DFT results

| crystal | symmetry | system | theory | result | lab value |
|---|---|---|---|---|---|
| NaB₂ | No. 191 | - | r2SCAN | calculated VBM–CBM gap 0.00 eV | - |
| KLaPd₄ | No. 216 | - | r2SCAN | calculated density 8.46 g/cm^3; cohesive energy per atom 4.07 eV/atom; DOS at E_F 0.286 per eV per atom | - |
| lithium magnesium nitride | No. 166 | - | r2SCAN+rVV10 with independent particles and HSE06's gap, where absorption reaches 1 per μm | threshold energy hν for an absorption coefficient of 1 per micron 2.87 eV | - |
| CsPd₅SbS₂ | No. 123 | - | PBEsol | net spin moment 0.00 μB/atom | - |
| CdSbS₂Cl | No. 62 | - | HSE06 | volume per atom 24.1 Å^3/atom | volume 23.80 Å³/atom (293 K, diffraction) |
| KSnAs | No. 186 | temperature: 600, doping: 20 | a relaxation time of 10 fs in r2SCAN with spin-orbit coupling | doping-optimized n-type power factor at 600 K for a 10 fs scattering time 50.9 μW/(cm K²); (S²σ)_max for hole doping (CRTA, τ = 10 fs, T = 600 K) 14.2 μW/(cm K²) | - |
| PaSnN₃ | No. 161 | - | optB86b-vdW | volume per atom 14.1 Å^3/atom | - |
| Li₂Tl₂SiO₄ | No. 4 | - | r2SCAN | net spin moment 0.00 μB/atom | - |
| Zr₂Ti₃Tc₂Zn | No. 123 | - | r2SCAN | net spin moment 0.00 μB/atom | - |
| CsGaI4 | I222 | - | r2SCAN | clamped-ion permittivity ε_∞ computed with the r2SCAN functional 3.35 | - |
| palladium(III) chloride | No. 71 | - | HSE06 | calculated minimum direct band gap 0.31 eV | - |
| Sr₃Ag₂ | No. 148 | - | r2SCAN+rVV10 | signed spin polarisation of the current (majority +, minority −) 0.0 %; square root of the Fermi-surface average of v_F² 3.48 10⁵ m/s; lowest plasma frequency ω_p along any direction 2.15 eV; resistivity–MFP product 32.8 10⁻¹⁶ Ω m²; best-axis ρλ product 26.3 10⁻¹⁶ Ω m²; worst-axis ρλ product 37.4 10⁻¹⁶ Ω m² | - |
| Sc₂WAlC₂ | No. 194 | - | r2SCAN | calculated density 6.29 g/cm^3; decomposition energy (negative if stable) 36 meV/atom; cohesive energy per atom 6.32 eV/atom; DOS at E_F 0.30 per eV per atom | - |
| La4Sb3 | I-43d | - | r2SCAN+rVV10 | calculated density 6.75 g/cm^3; decomposition energy (negative if stable) -2 meV/atom; cohesive energy per atom 4.95 eV/atom; DOS at E_F 1.14 per eV per atom | - |
| beryllium phosphorus nitride | No. 148 | - | r2SCAN | volume per atom 9.3 Å^3/atom | - |
| GdReMnH₇ | No. 160 | - | r2SCAN | calculated density 7.43 g/cm^3; decomposition energy (negative if stable) 58 meV/atom; cohesive energy per atom 3.35 eV/atom | - |
| yttrium(III) phosphate | No. 121 | - | r2SCAN | net spin moment 0.00 μB/atom | - |
| TiRuP | No. 189 | - | PBEsol | smallest principal value of the phonon-limited resistivity tensor at 300 K 106.50 uOhm cm; ratio of the resistivity along the least conductive direction to that along the most conductive 4.04; ρ_ph(77 K) from Ziman's resistivity formula 35.52 uOhm cm; phonon-limited temperature coefficient of resistivity α (300 K) 0.36 % per K; Drude relaxation time at 300 K 3.0 fs; ħω_p (PBEsol) 2.79 eV | - |
| Ta₂OTe₄Br₁₀ | No. 2 | - | r2SCAN+D4 | net spin moment 0.00 μB/atom | - |
| CsMnCrBr₆ | No. 216 | - | r2SCAN+U+rVV10 | maximum local moment m_max 4.48 μ_B; magnetization 0.33 T; ferromagnetic stabilization energy relative to the lowest competing magnetic order 30 meV per magnetic atom | - |
| LaCuTeSe | P3m1 | - | r2SCAN | optical permittivity ε_opt 9.09; lowest optical phonon frequency at Γ 69 cm^-1; maximum vibrational wavenumber 201 cm^-1 | - |
| SrAlSi | P-6m2 | - | r2SCAN, from the optical spectrum | Drude plasma frequency 3.98 eV | - |
| CaRu₂P₂ | No. 139 | - | PET-OMAD, Reuss's bound at 300 K, on a structure that the potential relaxed and DFT didn't | K_R (300 K, MLIP) 81.9 GPa | - |
| LiY₃SiS₇ | No. 173 | - | r2SCAN+rVV10 | volume per atom 19.7 Å^3/atom | - |
| SrPb₂As₂ | No. 164 | - | r2SCAN | calculated density 6.83 g/cm^3; decomposition energy (negative if stable) 9 meV/atom; cohesive energy per atom 3.32 eV/atom | - |
| Li₃BaCd₂P₃ | No. 160 | - | r2SCAN | calculated VBM–CBM gap 1.14 eV | - |
| CaSiBr | P63/mmc | - | r2SCAN+rVV10 | heat of formation -1.27 eV/atom | - |
| SrBiCl | P4/nmm | - | r2SCAN+rVV10 | volume per atom 30.1 Å^3/atom | - |
| Ti2CP | P63/mmc | - | r2SCAN | volume per atom 12.6 Å^3/atom | - |
| TlInS2 | R-3m | - | r2SCAN | volume per atom 24.2 Å^3/atom | volume 23.39 Å³/atom (diffraction) |
| LiCoTe₂ | No. 164 | - | PBEsol | logarithmic average phonon frequency ω_log 15.6 meV; twice the first moment of the Eliashberg function α²F(ω) 103 meV² | - |
| Li2BC | R3m | - | PBE | volume per atom 10.0 Å^3/atom | - |